Simulation summary

1. Li2GaAlTe4 in I-4: HSE06 calculated minimum direct band gap 2.90 eV
2. Bi$_{2}$PbS$_{4}$ in R$\bar{3}$m: HSE06 calculated minimum direct band gap 1.34 eV
3. TaNS in P3m1: HSE06 calculated minimum direct band gap 1.91 eV
4. FeMn$_{2}$MgO$_{4}$ in Pc: r2SCAN+U calculated minimum direct band gap 2.22 eV
5. HfGeO$_{4}$ in I4$_{1}$/amd: PBE calculated minimum direct band gap 4.06 eV
6. ZnCdCl$_{4}$ in P2/c: r2SCAN+rVV10 calculated minimum direct band gap 4.44 eV
7. HgBi$_{2}$Na$_{4}$O$_{8}$ in P$\bar{1}$: r2SCAN calculated minimum direct band gap 1.33 eV
8. BeGeF$_{4}$ in P2$_{1}$: HSE06 calculated minimum direct band gap 6.63 eV
9. Cr$_{3}$LiCs$_{2}$F$_{10}$ in P$\bar{1}$: r2SCAN+U calculated minimum direct band gap 1.33 eV
10. HgCsSbSe$_{3}$ in Cmcm: HSE06 calculated minimum direct band gap 1.17 eV [measured: band gap 1.6 eV (powder, diffuse reflectance)]
11. GaLiSi$_{2}$N$_{4}$ in Pc: HSE06 calculated minimum direct band gap 5.55 eV, ρ$_{calc}$ 3.96 g/cm^3, energy relative to competing phases 0 meV per atom
12. Li$_{2}$SiF$_{6}$ in P321: HSE06 calculated minimum direct band gap 11.02 eV
13. AuRbCs$_{2}$F$_{6}$ in I4/mmm: HSE06 calculated minimum direct band gap 3.07 eV
14. MnCa$_{2}$O$_{3}$ in C2/c: r2SCAN+U calculated minimum direct band gap 3.67 eV
15. Ca2SiSe4 in Pnma: HSEsol calculated minimum direct band gap 3.41 eV, ρ$_{calc}$ 3.63 g/cm^3, energy relative to competing phases 6 meV per atom
16. ScOF in Cmcm: HSE06 calculated minimum direct band gap 6.53 eV
17. MnNb2O7 in C2/c: PBEsol calculated minimum direct band gap 1.03 eV
18. LuHfF7 in Imm2: HSE06 calculated minimum direct band gap 9.00 eV
19. Al$_{4}$MgC$_{4}$ in R$\bar{3}$m: HSE06 calculated minimum direct band gap 2.68 eV, ρ$_{calc}$ 3.01 g/cm^3, energy relative to competing phases 229 meV per atom
20. PtI$_{2}$ in I4$_{1}$/a: HSE06 calculated minimum direct band gap 2.13 eV
21. RuLi$_{2}$H$_{8}$ in P1: r2SCAN+rVV10 calculated minimum direct band gap 3.51 eV
22. NaMgZr2F11 in C2/m: r2SCAN calculated minimum direct band gap 7.01 eV
23. HfClF$_{3}$ in P2$_{1}$/c: HSE06 calculated minimum direct band gap 6.49 eV
24. orthorhombic FeBiO$_{3}$: r2SCAN+U calculated minimum direct band gap 2.25 eV